Computed values

## sanmartinite (ZnWO4)
PET-MAD (a learned potential that was trained on r2SCAN), at its own relaxed structure and not DFT's results
V/N: 11 Å3/atom
experiment: volume = 11.07 Å³/atom (293 K, diffraction)

## rhombohedral Bi1 K1 Se2 (R-3m)
r2SCAN+D3 results
lattice constant a: 4.254 Å
lattice constant c: 22.888 Å
experiment: a = 4.264, c = 23.029 Å (298 K, diffraction)

## zircon-type BiVO4
PBE+D3 results
elastic modulus C33: 268 GPa
elastic modulus C44: 35.1 GPa
elastic modulus C66: 8.7 GPa

## half-Heusler LiZnN
vdW-DF2 results
lattice constant a: 5.030 Å
experiment: a = 4.877 Å (C1_b, ordered)

## B2 ScRh (Pm-3m)
AM05 results
V/N: 16 Å3/atom
experiment: volume = 16.45 Å³/atom (diffraction)

## β-Ga2O3 (C2/m)
B3LYP results
bulk modulus: 172 GPa
experiment: bulk modulus = 185 GPa (β, single crystal)

## Ta4AlC3 MAX phase
r2SCAN, at 300 K with vibrations results
V/N: 13 Å3/atom
experiment: volume = 12.64 Å³/atom (293 K, diffraction)

## B1 ThC
HSE06+D3 results
lattice constant a: 5.293 Å
experiment: a = 5.346 Å (fcc)